LDA+SOC predicts that Mg4Rh3Ir (R-3m, No. 166) has a D(E) averaged from about 0.2 eV below to about 0.2 eV above EF of 0.821 states/eV per atom.
GW (G0W0 from r2SCAN) gives orthorhombic LaScO3 (Pnma) (-1.2% uniaxial strain along [010]) a calculated minimum direct energy gap of 6.559 eV. Measurements on unstrained LaScO3 (Pnma) find a band gap of 6.0 eV (onset of optical conductivity).